1. orthorhombic Y2InSn3 (Cmmm): r²SCAN, from the Fermi surface mean intraband plasma frequency 5.08 eV
2. monoclinic Cd2ZnS3 (Cc): r²SCAN+rVV10 lattice contribution to the thermal conductivity at 300 K, maximized over direction (Boltzmann equation, r2SCAN functional) 7.66 W/m-K
3. rhombohedral Ba3Lu4O9 (R3): r²SCAN+rVV10 piezoelectric d coefficient for hydrostatic loading 2.0 pC/N, minimum principal converse piezoelectric coefficient d with the field along the polar axis 0.2 pC/N, maximum shear-mode piezoelectric charge coefficient 4.6 pC/N, highest piezoelectric coupling k² for thickness-shear vibration 0.7 %
4. rhombohedral Ba2CuO2Cl (0001) (R-3m): r2SCAN surface formation energy 0.48 J m-2
5. monoclinic RaSc2F8 (C2/m): r2SCAN ρ 5.56 g/cm^3, energy above the convex hull of competing phases 13 meV per atom, atomisation energy per atom 5.70 eV atom⁻¹
6. tetragonal Y3Sb2Te (001) (I4/mmm): r2SCAN surface formation energy 0.55 J m-2
7. ZrPd6Zn (P4/mmm), (201) surface: r2SCAN surface formation energy 1.61 J m-2
8. stannite Cu2HgSnTe4: r2SCAN modulus of rigidity 20 GPa, elastic modulus 54 GPa
9. tetragonal Ti2Pt (I4/mmm): r2SCAN formation energy per atom -0.76 eV atom⁻¹
10. tetragonal PuSb (P4/mmm): r2SCAN cell volume per atom 27.7 A^3/atom [measured: PuSb (Fm-3m): volume 30.15 Å³/atom (diffraction)]
11. trigonal RaCa2O3 (P-3m1): r2SCAN bulk modulus B 93 GPa
12. orthorhombic Y3GaTe2 (Immm): HSE06 cell volume per atom 28.2 A^3/atom
13. cubic Zr3Ni3Sb4 (I-43d): HSE06 maximum directional lattice thermal conductivity κ_lat at T = 300 K (BTE with HSE06 force constants) 4.46 W/m-K
14. zinc-blende GaP (F-43m): r2SCAN cell volume per atom 20.3 A^3/atom [measured: volume 20.24 Å³/atom (diffraction)]
15. tetragonal HfAg3 (P4/nmm): r²SCAN+D4 bulk modulus B 107 GPa
16. cubic MgPo (F-43m): r²SCAN+rVV10 ρ 5.35 g/cm^3, energy above the convex hull of competing phases -372 meV per atom, atomisation energy per atom 2.87 eV atom⁻¹ [measured: MgPo (NiAs type, P63/mmc): density 6.7 g/cm³ (calculated from lattice parameters)]
17. Mn2(PO4)F (C2/c), (10-1) surface: r²SCAN+U surface formation energy 0.63 J m-2
18. half-Heusler LaPdBi: HSE06 net magnetization 0.00 μ_B/atom
19. CdAlSbTe (R3m): HSE06+D3 cell volume per atom 30.5 A^3/atom
20. zinc-blende ZnS: HSE06 calculated band gap 3.38 eV [measured: band gap 3.54 eV (zincblende, 300 K, direct)]
21. trigonal Tl6TeS2 (P31m): r²SCAN+rVV10 lowest zone-center optical phonon frequency 24 cm-1, highest zone-centre vibrational frequency including the LO shift 212 cm-1
22. Li4CoTeO6 (C2): r²SCAN+U modulus of rigidity 56 GPa, elastic modulus 141 GPa
23. MgIrZn2 (Cmcm): r2SCAN modulus of rigidity 26 GPa, elastic modulus 71 GPa
24. monoclinic AgMgInTe3 (Cm): r²SCAN+rVV10 with independent particles and HSE06's gap difference in optical absorption threshold between polarizations 0.38 eV, high-frequency dielectric constant ε∞ in the independent-particle approximation 7.32, theoretical maximum solar cell efficiency for a film 500 nm thick 27.8 %, absorption coefficient at 589 nm 6.31 per μm
25. tetragonal SrLaBi (001) (I4/mmm): r²SCAN+rVV10 surface formation energy 0.50 J m-2
26. monoclinic Sc2PdGe (P21/m): r2SCAN root-mean-square band velocity at EF 3.73 10⁵ m/s, Drude plasma frequency for E ∥ a 1.25 eV, plasma energy along the b direction 1.13 eV, ωp,c 2.72 eV
27. orthorhombic BeSiN2: r2SCAN electronic dielectric constant 4.27, wavenumber of the softest optical phonon 304 cm-1, highest zone-centre vibrational frequency including the LO shift 1105 cm-1, dielectric factor 1/ε∞ − 1/ε0 in the Fröhlich coupling 0.1156
28. triclinic KSb2Se4 (P-1), wavelength: 780, thickness: 2500, diameter: 30, bias: 5, gap: HSE06, bands: semilocal, hole mobility: 5, permittivity: 16: a photodiode's simulation (drift-diffusion from r²SCAN+rVV10 and HSE06, with an input set by hand) (remark: with an input set by hand; for evenly absorbed light, since the calculation absorbs none) bandwidth (BW) as a photodiode 0.33 GHz, J_sat 89.4 A/cm²
29. orthorhombic Y3RuO7 (C2221): Boltzmann equation in r²SCAN fraction of the phonon thermal conductivity carried by interband tunneling at 300 K (r2SCAN BTE) 33.24 %, mean relative phonon linewidth at 300 K (r2SCAN) 6.5 %
30. cubic MgAgBi (F-43m): r²SCAN+rVV10 modulus of rigidity 19 GPa, elastic modulus 51 GPa
31. rhombohedral Rh3Te8 (R-3): r2SCAN second-largest principal plasma energy ħω_p as a fraction of the largest 1, solar absorptivity of a planar surface 50 %, visible light transmission (VLT) at 200 nm film thickness 0.00 %, localised surface plasmon Q factor (−ε1/ε2) for 555 nm light 0.00, reflectivity at 555 nm 49 %, difference in %R between polarizations (λ = 555 nm) 8 points
32. SrTa6O16 (Amm2): r²SCANh electronic dielectric constant 4.67, lowest zone-center optical phonon frequency -44 cm-1, highest zone-centre vibrational frequency including the LO shift 974 cm-1